DFT results

## ZrWMo (space group Imma), (101) surface
r2SCAN results
workfunction: 3.06 eV

## hexagonal close-packed Ir
PBEsol results
calculated density: 22.62 g/cm3
energy above the convex hull of competing phases: 78 meV/atom
density of states at the Fermi level: 1.12 per eV per atom
measured: Ir (fcc, Fm-3m): density = 22.4 g/cm³ (293 K)

## Hf₂HgB₃ (space group P3̄m1, No. 164)
r2SCAN results
average volume per atom: 12.7 Å^3/atom

## (112̄0) ZnBe₃Te₄ surface (space group P3m1, No. 156)
r²SCAN+rVV10 results
valence band maximum below the vacuum level: 5.38 eV

## Li₄Ba₂CaSi₂N₆ (space group C2/m, No. 12)
HSE06 results
calculated band gap Eg: 2.95 eV

## SnNb₈O₂₁ (space group P2/c, No. 13)
r2SCAN results
shear modulus: 62 GPa
Young modulus: 159 GPa

## MgCdNiO4 (space group Imma)
HSE06 results
calculated Eg^dir: 1.81 eV
calculated band gap with SOC: 1.61 eV

## (001) SrHgCd₂GeS₆ surface (space group Cc, No. 9)
r2SCAN results
remark: may be polar
γ_surf: 0.44 J/m2

## layered α-LiAlO₂, neutral oxygen vacancy (VO)
PBE0 results
net moment change per monovacancy (ΔM_vac): 0.00 μ_B

## PbTi₇Sn₈F₄₈ (space group Fm3̄m, No. 225)
r2SCAN results
calculated density: 3.19 g/cm3
energy above the convex hull of competing phases: 104 meV/atom
cohesive energy Ec: 4.66 eV atom⁻¹

## LiGaSe₂ (space group P4₁2₁2, No. 92)
r²SCAN+rVV10 results
average volume per atom: 23.9 Å^3/atom
measured: LiGaSe2 (Pna21): volume = 22.98 Å³/atom (diffraction)

## MnP₂ (space group Pnnm, No. 58)
r2SCAN results
compression modulus: 115 GPa

## RbKHfO₂(O₂) (space group P2₁/c, No. 14)
r2SCAN results
formation energy: -2.34 eV atom⁻¹

## HfTi₄O₁₀ (space group P4̄2₁m, No. 113)
r2SCAN results
average volume per atom: 10.8 Å^3/atom

## Mg₃Al₄As₆S₈Br₂ (space group P3̄m1, No. 164)
r²SCAN+rVV10 results
shear modulus: 20 GPa
Young modulus: 50 GPa

## Cu2Mo2O7 (space group P-1)
r²SCAN+U results
calculated Eg^dir: 0.81 eV

## ThZr₂O₆ (space group C2/m, No. 12)
r²SCAN, of the electrons alone, at long wavelengths results
index of refraction (n): 2.041
optical birefringence: 0.082

## (110) Ti₂SnO₆ surface (space group P4₂/mnm, No. 136)
r2SCAN results
γ_surf: 0.77 J/m2

## CuHf₃V₈O₂₄ (space group P1̄, No. 2)
HSE06 results
magnetic moment per atom: 0.08 μB/atom

## CaZn₂N₂ (space group P3̄m1, No. 164), neutral nitrogen vacancy (VN)
r2SCAN results
net moment change per monovacancy (ΔM_vac): 0.00 μ_B

## (110) MgGeV₂O₈ surface (space group C2/m, No. 12)
r2SCAN results
valence band maximum below the vacuum level: 7.00 eV

## KBiO3 (space group Fd-3m)
the study of doping limits (r²SCAN, against HSE06's band edges) results
p-type pinning energy relative to the VBM: 0.98 eV

## Co₂Ti₃O₈ (space group R3̄m, No. 166)
r²SCAN+U results
calculated density: 4.41 g/cm3
energy above the convex hull of competing phases: 103 meV/atom

## FeIrSn (space group F4̄3m, No. 216)
r2SCAN results
shear modulus: 43 GPa
Young modulus: 117 GPa

## SnMoO2 (space group C2/m), (001) surface
RPBE results
remark: on the Sn side of (001), next to Sn
DFT-RPBE CO₂ dissociation barrier starting from the gas-phase molecule: 1.68 eV
ETS for CO₂ dissociation in RPBE: 1.68 eV

## Ti₂SnO₅ (space group Cmcm, No. 63)
r2SCAN results
magnetic moment per atom: 0.00 μB/atom

## RbAcSiO₄ (space group Pnma, No. 62)
HSE06 results
calculated Eg^dir: 6.44 eV

## Cu₃TaTe₄ (space group Fmm2, No. 42)
r²SCAN+rVV10 results
average volume per atom: 25.8 Å^3/atom

## RbInMo8O16 (space group P-1)
r2SCAN results
average volume per atom: 13.8 Å^3/atom

## NaSr₃SbO₆ (space group R3̄c, No. 167)
HSE06 results
calculated band gap Eg: 4.82 eV

## TlAc₃O₆ (space group R3̄, No. 148)
r2SCAN results
calculated density: 8.58 g/cm3
energy above the convex hull of competing phases: 61 meV/atom
cohesive energy Ec: 5.83 eV atom⁻¹

## Mg18GeSe6S13 (space group R3)
evGW0 from r²SCAN results
smallest direct gap from eigenvalue self-consistent GW0: 4.09 eV